First-principles data

We ran r2SCAN on CoPdNi4 (C2/m, #12) (+3% uniaxial strain along [100]) and found that its calculated band gap is 0.00 eV. We ran r²SCAN+rVV10 on C16Co3CrNO14 (P21/m, #11) (at 6 GPa) and found that its reciprocal of the direction-averaged inverse hole effective mass is 4.187 mₑ. When Ta2Ir5RuAl4 (I4/mmm, #139) is calculated with r2SCAN, the crystal density is 14.98 g/cm^3, the ⟨d_NN⟩ is 2.612 angstrom, the a-axis length is 4.129 angstrom, the c-axis lattice parameter is 19.93 angstrom and the average of the 13 shortest interatomic distances from the Al site is 2.718 angstrom. We ran PET-OMat-S (machine-learned potential) on MgPd4Cu4 (I4/mmm, #139) (remark: without LO-TO splitting) and found that its highest optical phonon frequency at Γ is 314 1/cm. When La3MnSb5 (P63/mcm, #193) is calculated with EV93, the DOS within ~0.4 eV of E_F is 0.486 states/eV per atom, the spin polarization ratio near the Fermi energy is 21.16 % and the maximum local spin moment is 3.368 μ_B. We ran HSEsol on Mg5AgIn (P4/mmm, #123) and found that its volume per atom is 21.7 A^3/atom. We ran PET-OMat-S (machine-learned potential) on MnPd4 (P-1) (+0.5% uniaxial strain along [010]) and found that its ΔE vs. the undeformed cell is 0.145 meV/atom and its uniaxial stress (tension positive) is 0.614 GPa. We ran HSE06 on Al8N4AsP3 (Cm, #8) (+2.25% uniaxial strain along [010]) and found that its longest N–X distance (X = first-shell neighbor) is 2.054 angstrom and its avg. transverse strain ε_T is -0.390 %. When CaAuAs (P-62m) is calculated with r2SCAN (remark: doubtful), the DOS within ~0.2 eV of E_F is 0.090 states/eV per atom and the ΔE relative to P-6m2 is 31.50 meV/atom. We ran r²SCAN0 on C7H4BrNS (P21) (at 3 GPa) and found that its calculated band gap is 3.96 eV. We ran PBEsol on Hf2Cr2AlC3 (P63/mmc, #194) and found that its DOS within ~0.4 eV of E_F is 0.514 states/eV per atom, its spin polarization ratio near the Fermi energy is 32.78 % and its maximum local spin moment is 1.574 μ_B. We ran r2SCAN on pseudowollastonite-type strontium metasilicate (-1.2% uniaxial strain along [010]) and found that its ΔE vs. the undeformed cell is 0.655 meV/atom and its uniaxial stress (tension positive) is -1.007 GPa. Experimentally, Nb3In (Pm-3n) has a band gap of 0 eV (a metal, no gap). When Nb3In (P63/mmc, #194) is calculated with MS1, the calculated band gap is 0.00 eV. We ran HSE06 on CdRhF6 (P-31c) and found that its magnetization M is 0.12 μB per atom. When C6H6N2O2Te (P-1, #2) is calculated with rVV10, the volume per atom is 11.4 A^3/atom. We ran r2SCAN on Ti2WRu3Si3 (Amm2) and found that its ΔH_f is -0.67 eV atom⁻¹.